First-principles data

With r2SCAN+rVV10, we obtain for NaUO₃Cl (space group P2₁/m) a volume of 18 Å³ per atom. With DFT-r2SCAN, we obtain for Sr₃AlN₃ (space group P2₁/c) a volume of 17 Å³ per atom. With DFT-r2SCAN, we obtain for Th2Fe2Si2C (space group C2/m) a volume of 17 Å³ per atom. With DFT-r2SCAN, we obtain for D019 YMg₃ (space group P6₃/mmc) a volume of 25 Å³ per atom. Calculations on FeCoP (space group P-62m) with DFT-r2SCAN yield a volume of 11 Å³ per atom. With r2SCAN+rVV10, we obtain for Tl₂InSe₃ (space group C2/c) a volume of 27 Å³ per atom. With DFT-r2SCAN, we obtain for K₂ZnNp₃O₁₂ (space group C2/m) a volume of 18 Å³ per atom. Calculations on CsMo₃I₃Cl₄ (space group P3̄1c) with r2SCAN+U+rVV10 yield a volume of 33 Å³ per atom. With r2SCAN+U, we obtain for RbMnW₂O₈ (space group C2/m) a volume of 18 Å³ per atom. With DFT-r2SCAN, we obtain for Ti3Fe4Ge4 (space group Immm) a volume of 14 Å³ per atom. Calculations on Ta2V3Pt (space group P63/mmc) with DFT-r2SCAN yield a volume of 15 Å³ per atom. With r2SCAN+rVV10, we obtain for C₈H₁₄N₄O₆P₂ (space group P1̄) a volume of 9 Å³ per atom. Calculations on Ni₃Cr₂O₈ (space group C222₁) with r2SCAN+U yield a volume of 10 Å³ per atom. Calculations on MgFe₄Al₈ (space group I4/mmm) with DFT-r2SCAN yield a volume of 14 Å³ per atom. Calculations on ordered W₀.₇₅Mo₀.₂₅SeS (space group P6̄m2) with r2SCAN+rVV10 yield a volume of 19 Å³ per atom. With DFT-r2SCAN, we obtain for Na3Cd2RuO6 (space group C2/m) a volume of 12 Å³ per atom. With r2SCAN+U, we obtain for CaV2O4 (space group P1) a volume of 12 Å³ per atom. Experimentally, CaV2O4 (Pnma) has a volume of 10.54 Å³/atom (diffraction). Calculations on Sr2ZnIn3 (space group Cm) with DFT-r2SCAN yield a volume of 28 Å³ per atom. With DFT-r2SCAN, we obtain for Ca6AuIn2 (space group P42/mnm) a volume of 31 Å³ per atom. With r2SCAN+U, we obtain for Rb₂Fe₄O₇ (space group P3̄1m) a volume of 13 Å³ per atom. With DFT-r2SCAN, we obtain for Zr2Ni3Al5 (space group Cmc21) a volume of 15 Å³ per atom. With DFT-r2SCAN, we obtain for CaRuGa₂ (space group Pnma) a volume of 19 Å³ per atom. Calculations on Tl₄Nd₃DyS₈ (space group R3̄m) with r2SCAN+rVV10 yield a volume of 27 Å³ per atom. Calculations on YAuAs₂ (space group Cmce) with DFT-r2SCAN yield a volume of 21 Å³ per atom. Calculations on Ba4CaCu2O6(CO3) (space group Amm2) with r2SCAN+U (remark: Its Cu is formally divalent, but has no moment here. Opposed spins weren't tried, and may lie lower and have a far wider gap, so this state and its values may be false) yield a volume of 16 Å³ per atom. Calculations on FrIn(SO₄)₂ (space group C2/m) with DFT-r2SCAN yield a volume of 17 Å³ per atom. With DFT-r2SCAN, we obtain for KAg(NO₃)₂ (space group P2₁/c) a volume of 14 Å³ per atom. Measurements on KAg(NO3)2 (P21/c) find a volume of 14.08 Å³/atom (diffraction). With r2SCAN+rVV10, we obtain for C₁₆H₁₅NO₅ (space group P2₁) a volume of 9 Å³ per atom. With DFT-r2SCAN, we obtain for BaAu₂Zn (space group Pnma) a volume of 24 Å³ per atom. With DFT-r2SCAN, we obtain for V₅Mo₃ (space group P4/mmm) a volume of 14 Å³ per atom. Calculations on AgPt₂Se₄ (space group P2/m) with DFT-r2SCAN yield a volume of 22 Å³ per atom. With r2SCAN+U, we obtain for CeU₂O₆ (space group P3̄m1) a volume of 14 Å³ per atom.